ZnC2O4·2H2O (C2/c): calculated and measured properties

### Volume
| source | value | notes |
|---|---|---|
| r²SCAN | 9.45 Å³/atom | calculated |
| r2SCAN+rVV10 | 8.91 Å³/atom | calculated |
| measured | 9.58 Å³/atom | 293 K, diffraction |